First-principles data

SnC9Si2 (P-4m2), +2.4% uniaxial strain along [110]; DFT (PBEsol); volume: 8.7 Å³ per atom
NiAg₈In₅ (Amm2); SOGGA; volume: 17.7 Å³ per atom
Cs₂AgGeBr₅Cl (I4mm); DFT-LDA; volume: 29.4 Å³ per atom
Sc₄P₃S (Cmmm), under biaxial strain of -0.8% in the (100) plane; vdW-DF-C09; volume: 17.8 Å³ per atom
Pb₂ScBiO₆ (R3̄); TPSS; volume: 14.4 Å³ per atom
antiperovskite Sc₃InN, pressurized to 1.5 GPa; DFT-LDA; volume: 16.6 Å³ per atom; vs observed: Sc3InN (Pm-3m) at ambient pressure: volume = 17.60 Å³/atom (diffraction)
FeCoNi₆B₄ (Amm2), pressurized to 8 GPa; DFT (PBEsol); volume: 8.3 Å³ per atom
Ag₃In₂Sn₂ (I4mm), under biaxial strain of +1% in the (001) plane; DFT (PBEsol); volume: 21.5 Å³ per atom
Mo₂In₂C (P6₃/mmc), under biaxial strain of +1% in the (0001) plane; r2SCAN meta-GGA; volume: 16.9 Å³ per atom
C₂Sb₂O₆S₂ (C2/c), pressurized to 6 GPa; HSE06+D3(BJ); volume: 14.3 Å³ per atom
ZrNb2WSe8 (Pmm2); r2SCAN+rVV10; volume: 22.7 Å³ per atom
ordered In₂.₅Ga₀.₅S₄ (I4̄); r2SCAN meta-GGA; volume: 23.4 Å³ per atom